Calculated properties

formula & symmetry & case & functional & result & measured \\
\hline
Sc2In2GaN5 & Cm & +3% shear strain between [100] and [010] & r2SCAN meta-GGA & average nearest-neighbour interatomic distance 2.185 angstrom; shortest Sc–X distance (X in the first shell) 2.182 angstrom; longest Sc bond length in the first coordination shell 2.346 angstrom & - \\
C11b niobium disilicide & - & +0.5% biaxial strain in the (001) plane & DFT (PBE) & cell volume per atom 14.9 Å3/atom & unstrained NbSi2 (P6222): volume = 14.60 Å³/atom (diffraction) \\